Simulation summary

Formula  Space group  Theory  Shear modulus [GPa]  Young's modulus [GPa]  Lateral contraction ratio ν  ρ [g/cm3]  Modulus of hydrostatic compression [GPa]  Ranganathan–Ostoja-Starzewski anisotropy index  measured
AuCaGa2Pd  P4/nmm, No. 129  r2SCAN meta-GGA  26.8  73.1  0.36  8.30  86.1  0.66  -
Cl3O7Pr3Si2  P2_1, No. 4  r2SCAN meta-GGA  46.9  120  0.28  4.81  91.0  0.04  -
Mg3Rh4Sn  P4/mmm, No. 123  r2SCAN meta-GGA  82.0  207  0.26  8.29  146  0.10  -
Ba2YGaTe5  Cmc21  r2SCAN+rVV10  17.1  43.6  0.28  5.58  31.9  1.1  -
Co2S3  Pbcn  r2SCAN meta-GGA  105  254  0.21  5.26  148  0.16  Co2S3 (phase not stated): density 4.8 g/cm³ (cubic crystals)
Zn2V2O7  P-1  r2SCAN meta-GGA  36.6  98.7  0.35  4.22  102  0.36  Zn2V2O7 (C2/c): bulk modulus 58 GPa (powder, synchrotron XRD under pressure)
Ge2Na2O7Zr  P-1, No. 2  r2SCAN meta-GGA  37.6  97.5  0.30  4.06  78.9  1.3  -
F3O3V2  P1, No. 1  r2SCAN+U  42.7  86.2  0.01  3.44  22.6  2.1  -